Sr4PBiSe [No. 107] / MACE-MPA-0+D3(BJ) (machine-learned potential) / ΔE_f: -1.05 eV per atom
delafossite LaCuO2 [R-3m], +1.5% biaxial strain in the (11-20) plane / DFT-r2SCAN / conduction-band effective mass: 0.78 m₀
HfMgN2 [No. 156] / DFT-r2SCAN / mean atomic volume: 12.4 Å³/atom
RbClF [No. 139] / DFT-r2SCAN / calculated band gap: 3.36 eV
2H-NiSrO3, external pressure of 3 GPa / DFT-r2SCAN / conduction-band effective mass: 1.32 m₀
Hg3CdTe4 [No. 121], -1% (100) biaxial strain / DFT-HSE06 / calculated band gap: 0.29 eV
VO2(R), +1.5% uniaxial deformation along [110] / DFT-r2SCAN / density of states N(E) averaged over approximately E_F ± 0.2 eV: 0.463 states/eV per atom / spin polarization near the Fermi level: 100 % / maximum site-projected spin moment: 1.146 Bohr magnetons / E_strained − E_unstrained: 2.986 meV per atom / stress along the uniaxial loading direction (positive for tension): 6.755 GPa
Ga7PAs6 [No. 160] / DFT-PBEsol / conduction-band effective mass: 0.04 m₀
zinc-blende CoN / DFT-PBEsol / mean atomic volume: 9.2 Å³/atom
Cd3SbBr3 [No. 6] / DFT-r2SCAN / ΔE_f: -0.75 eV per atom
AlIn2Sb3 [No. 139] / BLYP / density of states N(E) averaged over approximately E_F ± 0.2 eV: 0.613 states/eV per atom
GdH3 [No. 194], -2% (0001) biaxial strain / PBEsol+SOC / density of states N(E) averaged over approximately E_F ± 0.2 eV: 0.040 states/eV per atom / maximum site-projected spin moment: 6.754 Bohr magnetons / maximum absolute site-resolved orbital moment m_orb: 0.013 Bohr magnetons
HgPb5S6 [No. 12], -1.6% (001) biaxial strain / DFT-HSE06 / mean atomic volume: 25.3 Å³/atom
NiCo4RuAl4 [No. 123] / PET-OMat-S (machine-learned potential) / ΔE_f: -0.43 eV per atom
Sn2Si2CGe3 [No. 35], under +4.5% shear between [001] and [010] / DFT-HSE06 / calculated band gap: 0.00 eV
C2Cl4N3P [No. 63], external pressure of 0.5 GPa / DD-RSH-CAM / calculated band gap: 7.14 eV
InPd6Y2 [No. 164] / DFT-r2SCAN / mean atomic volume: 18.8 Å³/atom
IrFeNi6 [No. 164] / MACE-MPA-0 (machine-learned potential) / elastic tensor component C44: 81.64 GPa / ν_H: 0.311 / polycrystalline P-wave velocity: 5.819 km/s / v_t (polycrystal): 3.046 km/s / Debye temperature from elastic wave velocities: 448.4 K
MgAl2O4 [Cmcm], +3.6% biaxial strain in the (001) plane / TM / calculated minimum direct band gap: 4.728 eV
TaMoW6 [Cmmm] / DFT (LDA) (remark: doubtful) / density of states N(E) averaged over approximately E_F ± 0.2 eV: 0.413 states/eV per atom
R-phase TiNi [No. 147], +1% uniaxial deformation along [0001] / DFT-r2SCAN / mean atomic volume: 13.4 Å³/atom; vs experimental value: unstrained TiNi (P-3): volume = 13.66 Å³/atom (diffraction)
NiZrGe [No. 62] / PBEsol+DMFT / maximum long-time d-shell magnetic moment in the paramagnetic phase: 0.058 Bohr magnetons / maximum equal-time d-shell moment: 1.014 Bohr magnetons / m*/m_band: 1.172
SrCa4Te5 [No. 166] / DFT-PBEsol / conduction-band effective mass: 0.34 m₀
SnVSe2Te2 [No. 10] / PBEsol+SOC (remark: not the ground state) / net spin moment: 0.14 μB/atom